DFT results

| Compound | Space group | Case | Theory | Remark | Result | measured |
|---|---|---|---|---|---|---|
| Y2PdCd | P4/mmm | - | BEEF-vdW | - | resistivity times mean free path, ρλ (in the basal plane) 13.92 10⁻¹⁶ Ω m²; resistivity times mean free path, ρλ (along c) 16.72 10⁻¹⁶ Ω m² | - |
| HfIrPtAu | Pmmm | - | vdW-DF3-opt1 | - | volume 16.2 Å³/atom | - |
| monoclinic fergusonite lutetium niobate | - | - | HSE06 | - | density 7.729 g/cm³; mean distance to the nearest neighbour 1.937 Å; lattice constant a 6.985 Å; lattice constant b 10.86 Å; lattice constant c 5.040 Å; β of the conventional cell 131.8 ° | a = 6.981, b = 10.827, c = 5.041 Å (single crystal, single-crystal X-ray diffraction, on the paper's own axes) |
| alpha-cristobalite silica | P41212 | +1% biaxial strain in the (001) plane, other dimensions held | DD-RSH-CAM | - | calculated smallest direct gap 10.80 eV | unstrained SiO2 (P42/mnm): optical gap 8.75 eV (single crystal, 290 K, optical absorption threshold) |
| Zn3S2Te | I-4m2 | -0.5% uniaxial strain along [001] | r2SCAN | - | energy relative to the unstrained cell 0.094 meV/atom; uniaxial stress, positive in tension -0.238 GPa | - |
| CsRbY2O4 | P-6m2 | - | N12 | - | mean electronic relative permittivity 3.776; long-wavelength refractive index (mean over directions) 1.943; birefringence (extraordinary less ordinary index) -0.074 | - |
| Pb2HfZrO6 | Imm2 | - | r2SCAN | without LO-TO splitting | top optical phonon 804 cm-1 | - |
| cesium sodium iron chloride double perovskite | Fm-3m | - | LDA | - | largest spin moment on one atom 3.881 μB | ordered moment 3.4 μB (for Fe, 1.5 K, neutron powder diffraction) |